According to PBE, FeCoNi (P3m1) has a DOS within ~0.4 eV of EF of 1.177 states/eV per atom, a DOS spin polarization near EF of -54.40 % and a largest atomic spin magnetic moment of 2.465 μ_B. At the optB88-vdW level, Ni₂SnBi (P-6m2, #187) (1/1 SL) shows a DOS within ~0.4 eV of EF of 0.541 states/eV per atom and a maximum phonon frequency at Γ (simulation cell) of 246.4 cm-1. According to PBEsol, IrNiCu₂ (P3m1, #156) has a DOS within ~0.4 eV of EF of 0.991 states/eV per atom, a DOS spin polarization near EF of -22.14 % and a largest atomic spin magnetic moment of 0.611 μ_B. At the WC level, TiMoSi₂ (P-6m2, #187) shows a DOS within ~0.4 eV of EF of 0.565 states/eV per atom. According to r2SCAN, Ni₂InSb (Pmn2₁, #31) has a DOS within ~0.4 eV of EF of 0.363 states/eV per atom. According to MS2, YTiC4 (Pmmm) has a DOS within ~0.4 eV of EF of 0.252 states/eV per atom. According to PBE, BaCaNb₂O₆ (Amm2, #38) (remark: doubtful) has a DOS within ~0.4 eV of EF of 0.257 states/eV per atom. At the revPBE level, TiNbCuRuAl₄ (Pmm2, #25) (1/1 SL) shows a DOS within ~0.4 eV of EF of 0.627 states/eV per atom. According to PBEsol, HfZrV₄ (F-43m, #216) (1/1 SL) has a DOS within ~0.4 eV of EF of 1.839 states/eV per atom. According to PBE, PdFeCoNi (Pmmm, #47) has a DOS within ~0.4 eV of EF of 0.809 states/eV per atom, a DOS spin polarization near EF of -61.41 % and a largest atomic spin magnetic moment of 2.896 μ_B. According to PBE, fcc Ir (Fm-3m, #225) has a DOS within ~0.4 eV of EF of 0.992 states/eV per atom, a Drude plasma energy ħω_p averaged over directions of 10.37 eV and a direction-averaged ρλ of 3.745 10⁻¹⁶ Ω m². Experiment gives Ir (Fm-3m) a product of resistivity and mean free path of 3.8 10⁻¹⁶ Ω m² (film, 295 K, by Fuchs' model, Fuchs-Sondheimer fit of resistivity against thickness). At the PBEsol level, FePtNi₂ (P2/m, #10) shows a DOS within ~0.4 eV of EF of 1.096 states/eV per atom, a DOS spin polarization near EF of -58.29 % and a largest atomic spin magnetic moment of 2.833 μ_B. At the PBEsol+D3(BJ) level, YbTlSSe (R3m, #160) (remark: doubtful) shows a DOS within ~0.4 eV of EF of 0.556 states/eV per atom. According to PBE, CrFeC2 (P-6m2) has a DOS within ~0.4 eV of EF of 0.699 states/eV per atom and a DOS spin polarization near EF of 9.71 %. According to PBEsol, NbMoSe₄ (P-6m2, #187) has a DOS within ~0.4 eV of EF of 0.391 states/eV per atom. At the PBE level, FeRuCo₂Ni₂ (Pc, #7) (2/2 SL) shows a DOS within ~0.4 eV of EF of 1.406 states/eV per atom, a DOS spin polarization near EF of -27.70 % and a largest atomic spin magnetic moment of 2.379 μ_B. According to PBE, Mn3Sn (P63/mmc) has a DOS within ~0.4 eV of EF of 1.065 states/eV per atom, a DOS spin polarization near EF of 16.57 % and a largest atomic spin magnetic moment of 1.735 μ_B. Measurements on it find an ordered moment of 2.54 μB (single crystal, for Mn, single-crystal neutron diffraction at 300 K). According to SCAN, half-Heusler MgCuSn has a DOS within ~0.4 eV of EF of 0.326 states/eV per atom. At the WC level, δ-HfN shows a DOS within ~0.4 eV of EF of 0.288 states/eV per atom. According to WC, Au₂CuIn (Pmmm, #47) has a DOS within ~0.4 eV of EF of 0.293 states/eV per atom. According to SCAN, YAl₂Si₂ (P-3m1, #164) has a DOS within ~0.4 eV of EF of 0.281 states/eV per atom. At the WC level, HfZrC₂ (C2/m, #12) shows a DOS within ~0.4 eV of EF of 0.156 states/eV per atom. According to r2SCAN, LaCeCu₂Sn₂ (P-3m1, #164) (1/1 SL) (remark: doubtful: the average over energy may be far from the value at the Fermi level itself, and can even change the other way) has a DOS within ~0.4 eV of EF of 0.819 states/eV per atom and a DOS spin polarization near EF of 58.24 %. At the PBE level, Zr₂HfCN₂ (I4/mmm, #139) shows a DOS within ~0.4 eV of EF of 0.260 states/eV per atom. According to PBEsol, MnCrNi2As2 (Pm) (2 + 2 superlattice) has a DOS within ~0.4 eV of EF of 0.753 states/eV per atom, a DOS spin polarization near EF of -12.24 % and a largest atomic spin magnetic moment of 2.986 μ_B. According to r2SCAN, NiAgCu₂ (P4/mmm, #123) (remark: doubtful) has a DOS within ~0.4 eV of EF of 0.535 states/eV per atom. According to r2SCAN, Hf₂CN (C2/m, #12) has a DOS within ~0.4 eV of EF of 0.214 states/eV per atom. At the r2SCAN level, MoN (P63/mmc) shows a DOS within ~0.4 eV of EF of 0.372 states/eV per atom. At the r2SCAN level, MnCoCuAl (P4mm) (remark: not the ground state) shows a DOS within ~0.4 eV of EF of 0.322 states/eV per atom, a DOS spin polarization near EF of 5.65 % and a largest atomic spin magnetic moment of 3.681 μ_B. According to PBE, TaNbC₂ (Pmm2, #25) has a DOS within ~0.4 eV of EF of 0.756 states/eV per atom. According to WC, MnFeCoNi (Pmmm, #47) (2/2 SL) has a DOS within ~0.4 eV of EF of 1.246 states/eV per atom, a DOS spin polarization near EF of -15.34 % and a largest atomic spin magnetic moment of 2.739 μ_B. At the LDA level, Nb3Sb (Pm-3n) shows a DOS within ~0.4 eV of EF of 0.611 states/eV per atom.